Calculations on SnCu₂Ag [R3̄m] (under an applied pressure of 4.5 GPa) with DFT (PBEsol) yield a DOS within ~0.2 eV of EF of 0.221 states/eV per atom.
Calculations on MgZn2S3 [Pmm2] with DFT (PBE) yield a crystal density of 3.292 g/cc, an average distance from each atom to its closest neighbor of 2.377 angstrom, a lattice parameter a of 3.906 angstrom, a cell length b of 11.73 angstrom, a length of lattice vector c of 5.531 angstrom and an avg. NN distance at the S site (4 neighbors) of 2.395 angstrom.
With DFT (PBEsol), we obtain for Y2Sc5GaN8 [P4/mmm] (+2% biaxial strain in the (001) plane) an ε⊥ (normal to the (001) plane) of -1.125 %.
With PET-OMat-S (machine-learned potential), we obtain for Al₃GaSb₂As₂ [Pm] (+2% uniaxial deformation along [010]) a wavenumber of the lowest-lying optical phonon at the Brillouin zone centre (negative if imaginary) of 53.51 cm-1.
With PET-OMAD-S (machine-learned potential), we obtain for HfW2TiO8 [Cmm2] (-0.75% biaxial strain in the (001) plane) an energy relative to the unstrained structure of 1.170 meV/atom and an average in-plane stress (σxx + σyy)/2 (tensile > 0) of -2.237 GPa.
With DFT (PBEsol), we obtain for Mg₂AsI [R3m] (-3% uniaxial deformation along [112̄0]) an average lateral strain of 1.027 %.
Calculations on NiPdPt₂Ge₄ [Pm] (under an applied pressure of 1.5 GPa) with optB88-vdW yield a DOS within ~0.2 eV of EF of 0.309 states/eV per atom.
Calculations on CdSrLi₈B₄O₁₂ [P2/m] with MACE-MPA-0 (machine-learned potential) yield a formation energy per atom of -2.40 eV per atom.
With DFT (PBE), we obtain for CdMg₇O₈ [P2/m] (in the unit cell of Mg₇ZnO₈) an average distance from each atom to its closest neighbor of 2.096 angstrom and an avg. NN distance at the Cd site (6 neighbors) of 2.262 angstrom.
Calculations on B2 ZnY [Pm3̄m] with DFT (PBE) (remark: without LO-TO splitting) yield a highest phonon wavenumber at q = 0 (without LO–TO splitting) of 148 cm-1.
Calculations on B2 RbBr with DFT (PBEsol) yield a formation energy per atom of -2.00 eV per atom. In the lab, RbBr (Fm-3m) shows a formation enthalpy of -394.59 kJ/mol (298 K).
With DFT (PBEsol), we obtain for Al₂NP [P3m1] a c44 of 48.96 GPa, a Poisson's ratio νH in the Hill approximation of 0.295, an empirical-model Hv of 8.367 GPa, an aggregate compressional wave velocity VP of 8.328 km/s, a transverse sound velocity vt of the polycrystalline aggregate of 4.489 km/s and a θD from elastic constants of 605.8 K.
With DFT-LDA, we obtain for Tl2TeCl6 [Fm-3m] (-1% uniaxial strain along [001]) (remark: without LO-TO splitting) a highest phonon wavenumber at q = 0 (without LO–TO splitting) of 311 cm-1.
With DFT (PBE), we obtain for Al₂NiRu [P4/mmm] (remark: without LO-TO splitting) a highest phonon wavenumber at q = 0 (without LO–TO splitting) of 371 cm-1.
Calculations on Zr₃CN₂ [Immm] (+1% uniaxial deformation along [001]) with DFT (PBEsol) yield a DOS within ~0.2 eV of EF of 0.286 states/eV per atom, an energy relative to the unstrained structure of 1.488 meV/atom and a uniaxial stress (+ tensile, − compressive) of 4.035 GPa.
Calculations on BP [P6̄m2] (under biaxial strain of +2% in the (0001) plane) with DFT-LDA yield an average volume per atom of 16.1 Å^3/atom. Measurements on unstrained BP (F-43m) find a volume of 11.77 Å³/atom (diffraction).